## B2CTe in #122
PBEsol results
Hill shear modulus: 143.1 GPa
VRH Young's modulus: 336.8 GPa
second-order elastic constant C11: 342.9 GPa
second-order elastic constant C12: 61.96 GPa
second-order elastic constant C13: 110.6 GPa
second-order elastic constant C33: 313.5 GPa

## ordered InSbSe0.5S0.5Te2 in #8
r2SCAN+D3(BJ) results
cell volume per atom: 30.0 Å3/atom

## TlLaTe2 in #160
r2SCAN results
cell volume per atom: 38.8 Å3/atom

## ordered K1.5Rb0.5PdO2 in #8
HSE06 results
calculated electronic band gap: 3.24 eV

## Cs3RbPd2TeSe3 in P1
r2SCAN results
remark: doubtful: the k-mesh, or the interpolation on it, may be too coarse
static relative permittivity: 9.6

## Ta4N3 in #139, under uniaxial strain of +1.6% in the [001] direction
HSE06 results
calculated electronic band gap: 0.00 eV

## YLuInF7 in Amm2
SevenNet-0 (machine-learned potential) results
remark: without LO-TO splitting
highest phonon wavenumber at q = 0 (without LO–TO splitting): 496 cm^-1

## ordered Mg0.5Zn0.5GeAs2 in #7
optB88-vdW results
harmonic average of the effective mass of holes over crystal directions: 0.093 mₑ

## SnHgS2 in R-3m
LDA results
remark: doubtful: it relaxed to a cell whose proportions differ from the given one's by over 8%; without LO-TO splitting
highest phonon wavenumber at q = 0 (without LO–TO splitting): 330 cm^-1

## ordered Cd0.5Hg0.5S in #160, at the lattice parameters of CdHgSe2
r2SCANh results
calculated direct band gap: 0.803 eV

## CaBiPO6 in #149
PBEsol results
remark: doubtful
harmonic average of the effective mass of holes over crystal directions: 3.910 mₑ

## ordered Sr0.5Ca0.5CuAs in #164
WC results
cell volume per atom: 20.8 Å3/atom

## ordered Ir3Si0.5Ge0.5 in #121, under uniaxial strain of +0.75% in the [001] direction
HSE06 results
remark: without LO-TO splitting
highest phonon wavenumber at q = 0 (without LO–TO splitting): 410 cm^-1

## Co7Al in Fm-3m
PBEsol results
second-order elastic constant C44: 140.9 GPa
largest atomic spin magnetic moment: 1.468 μ_B
Hill-averaged Poisson ratio: 0.319
longitudinal wave velocity of the polycrystalline aggregate: 6.328 km s⁻¹
polycrystalline transverse sound velocity: 3.263 km s⁻¹
elastic Debye temperature θD: 494.6 K

## SrP3 in #12
sX-LDA results
calculated electronic band gap: 0.75 eV

## SrVF6 in #166
revTPSS results
net magnetic moment μ: 0.12 Bohr magnetons per atom

## Zr3Mg in #47, at the lattice parameters of Zr3Zn
PBEsol results
calculated electronic band gap: 0.00 eV

## Mn2CoSn in #216, under uniaxial strain of +1.2% in the [111] direction
r2SCAN results
length of lattice vector a: 6.215 angstrom
density: 7.957 g/cm³
mean nearest-neighbour (NN) spacing: 2.678 angstrom
d_min(Sn–first shell): 2.684 angstrom
first-shell Sn bond distance (max.): 2.712 angstrom
mean lateral strain ε_lat: -0.341 %
lab value: unstrained Mn2CoSn (F-43m): a = 6.059 Å (polycrystal, powder XRD)

## ScPtGa in #189
vdW-DF-cx results
remark: doubtful: it includes the strain energy of another functional's geometry
E_f: -1.09 eV per atom

## ZnN6 in P21/c, -1% biaxial strain in the (001) plane
r2SCAN+D3(BJ)-ATM results
energy relative to the unstrained structure: 0.397 meV/atom
average in-plane stress (tensile positive): -0.464 GPa

## Zr4S7Te in R3m, on the lattice of Sn4S7Te
PBEsol results
remark: doubtful: the gap is so narrow that the bands may be crossed or inverted
calculated electronic band gap: 0.08 eV

## LiAgIn2 in #225
MACE-MPA-0 (machine-learned potential) results
frequency of the lowest Γ-point optical mode (negative values denote imaginary frequencies): 85.28 cm^-1

## Cs2PbSe2O8 in #166
r2SCAN-L results
electron effective mass m*: 0.71 mₑ

## RbMgTlF4 in #107
HSE12 results
calculated electronic band gap: 5.71 eV